compound	symmetry	case	method	calculated energy band gap [eV]	experiment
LiCuO2	P21/c	-	HSE06	2.47	-
Mg2Sn3Se6S2	P213	-	r²SCAN+rVV10	1.06	-
Y2Te3 (yttrium(III) telluride)	Ia-3	-	HSE06	1.84	-
SeS	R-3	-	r2SCAN	1.83	-
CaLu2ZrSeS5	Cm	-	an optimally tuned hybrid with spin-orbit coupling	2.69	-
MgGa2SiN4	Pmn21	-	r2SCAN	3.60	-
9R-SiC	R3m	-	HSE06+D3	3.20	SiC (6-layer polytype, P63mc): band gap 3.02 eV (optical)
SrY3Si8CN13	P3	-	HSE06	4.38	-
Lu2SiO4(SO4)	I-4m2	-	DD-r²SCANH with spin-orbit coupling	8.72	-
scheelite-type europium(II) tungstate	-	-	HSE06	1.66	-
Lu3Ti2Pt3	P63/mcm	no spin	r2SCAN	0.00	-
Ag24TeS7Br8	P-1	no spin	r²SCANh	1.34	-
Zn3N2 (zinc nitride)	Ia-3	-	r2SCAN	0.12	Zn3N2 (Ia-3): band gap 0.99 eV (film, optical gaps extrapolated to remove the Moss-Burstein shift)
Ba3PO2N2F	C2/c	-	HSE06	4.23	-
Cu3MoAsSe3	Cmc21	-	HSE06	1.26	-
Ta2Ru8Al7Si	Amm2	-	r2SCAN	0.00	-
NaBa3CaSiS4	I-4	-	HSE06	2.13	-
BeSiB2N4	Pmn21	-	GW (G₀W₀@r²SCAN)	6.92	-
Li2In2W3TeO16	P2	-	DD-r²SCANH with spin-orbit coupling	5.49	-
CuGa3Te5	P213	-	HSE06	1.53	-
Mo8TcSb	Cmcm	no spin	r²SCAN+rVV10	0.00	-
CaGaI3	Pnma	-	HSE06	3.72	-
ordered W0.5Mo0.5O3	P-6	-	r2SCAN	2.93	-
Mg3Hf5O13	P1	-	r2SCAN	5.03	-
Mg3B2N4	Ccce	-	HSE06	3.85	-
FrPaS3	Pm-3m	-	DD-r²SCANH with spin-orbit coupling	1.95	-
GeSe (germanium selenide)	Pnnm	-	HSE06	0.28	GeSe (orthorhombic, Pnma): band gap 1.16 eV
TiO(CO3)	P212121	-	HSE06	4.36	-
LiZnAsO4	R3	-	HSE06	5.17	-
Hg2(S2)(SO4)	P21/m	-	r²SCAN+rVV10	2.24	-
Co3IrSb4S4	R3	-	HSE06	1.46	-
Sr2MgTeO6	R-3	-	HSE06	4.60	-